{"formula": "SnTaSe4", "sg": "P2/m, No. 10", "case": "sheet, 2-layer stack", "xc": "DFT-r2SCAN", "calculated band gap Eg [eV]": 0.0}
{"formula": "Si5C", "sg": "I-4m2, No. 119", "case": "(100) surface plane, 7.1 Å thick hydrogen-passivated film", "xc": "DFT-r2SCAN", "calculated band gap Eg [eV]": 0.3}
{"formula": "antifluorite sodium oxide", "case": "(111) surface plane, 9.6 Å slab", "xc": "DFT-PBEsol", "calculated band gap Eg [eV]": 1.6}
{"formula": "hafnium titanate (HfTiO4)", "case": "(100) film, thickness ~8 Å, S replacing the outermost O atoms", "xc": "DFT-HSE06", "calculated band gap Eg [eV]": 4.3}
{"formula": "trigonal tellurium", "case": "(0001) surface plane, 6.0 Å slab", "xc": "HSE06@PBE", "calculated band gap Eg [eV]": 0.7, "experimental value": "bulk Te (P3221): band gap = 0.33 eV"}
{"formula": "CuSrBaO2Br", "sg": "R3m, No. 160", "case": "(11-20) surface plane, 4.1 Å slab", "xc": "DFT-HSE06", "calculated band gap Eg [eV]": 2.9}
{"formula": "ZrSnS4", "sg": "Imma", "xc": "DFT-HSE06", "calculated band gap Eg [eV]": 1.2}
{"formula": "Pb2SSe", "case": "sheet", "xc": "rSCAN", "calculated band gap Eg [eV]": 1.6}
{"formula": "VYS6", "sg": "Pm, No. 6", "case": "sheet, 2-layer stack", "xc": "DFT (LDA)", "calculated band gap Eg [eV]": 0.0}
{"formula": "W2Se3S", "sg": "Cm", "xc": "HSE06@PBE", "calculated band gap Eg [eV]": 1.3}
{"formula": "ZnCd2STe2", "sg": "P3m1, No. 156", "case": "(11-20) surface plane, 8.6 Å slab", "xc": "DFT (LDA)", "calculated band gap Eg [eV]": 1.4}
{"formula": "monoclinic lithium carbonate", "case": "(001) surface plane, 5.8 Å slab", "xc": "DFT-PBE", "calculated band gap Eg [eV]": 4.9, "experimental value": "bulk Li2CO3 (C2/c): optical gap = 7.5 eV (roughly, between 7.1 and 7.6 eV by the onset's assumed shape, at 295 K, by reflection electron energy loss spectroscopy)"}
{"formula": "In2Mg", "sg": "C2/m, No. 12", "case": "(010) surface plane, 6.5 Å slab", "xc": "DFT-PBEsol", "calculated band gap Eg [eV]": 0.0}
{"formula": "Rh2FeCr", "sg": "Pmmm, No. 47", "xc": "DFT-PBEsol", "remark": "doubtful", "calculated band gap Eg [eV]": 0.0}
{"formula": "zinc silicon nitride (ZnSiN2)", "sg": "R3m, No. 160", "case": "(11-20) surface plane, 9.3 Å slab", "xc": "HSE06@PBE", "calculated band gap Eg [eV]": 2.5}
{"formula": "Ca4Sb2Se", "sg": "P-6m2, No. 187", "xc": "DFT-HSE06", "calculated band gap Eg [eV]": 1.8}
{"formula": "PtReS2Te2", "sg": "Imm2, No. 44", "case": "(110) surface plane, 15.3 Å slab", "xc": "DFT-PBEsol", "calculated band gap Eg [eV]": 0.0}
{"formula": "Ge3Si3N8", "sg": "Pm", "xc": "HSE06@PBE", "calculated band gap Eg [eV]": 4.9}
{"formula": "In2PSb", "sg": "P3m1, No. 156", "case": "(11-20) surface plane, 6.6 Å slab", "xc": "PW91", "calculated band gap Eg [eV]": 0.7}
{"formula": "LiCuBr2", "sg": "Pmn21", "case": "(100) surface, 6.0 Å film", "xc": "DFT (LDA)", "calculated band gap Eg [eV]": 2.2}
{"formula": "B1 lead sulfide", "case": "(001) surface plane, 12.1 Å slab", "xc": "HSE06@PBE", "calculated band gap Eg [eV]": 1.8, "experimental value": "bulk PbS (Fm-3m): band gap = 0.41 eV (direct)"}
{"formula": "CuAu-ordered Ga2AsP", "sg": "P-4m2, No. 115", "xc": "HSE06@PBE", "calculated band gap Eg [eV]": 1.8, "experimental value": "Ga2AsP (alloy, F-43m): band gap = 2.0 eV (300 K)"}
{"formula": "Li4Ag2InBi", "sg": "R3m", "case": "(11-20) surface, 7.0 Å film", "xc": "RPBE", "calculated band gap Eg [eV]": 0.0}
{"formula": "CaAl2Si2", "sg": "P-3m1", "case": "(11-20) surface, 6.2 Å film", "xc": "DFT-PBE", "calculated band gap Eg [eV]": 0.0, "experimental value": "bulk CaAl2Si2 (CaAl2Si2 type, P-3m1): band gap = 0 eV (a metal, no gap)"}